DFT results

r²SCAN+rVV10 run on Ca3Ge2P4 in P21/c, monoclinic finished: ε(0) = 15.5
r²SCAN+U run on ilmenite-type magnesium metagermanate in R-3, rhombohedral finished: ε(0) = 10.2; vs experiment: MgGeO3 (Pbca): static permittivity = 6.8 (polycrystal, microwave dielectric measurement)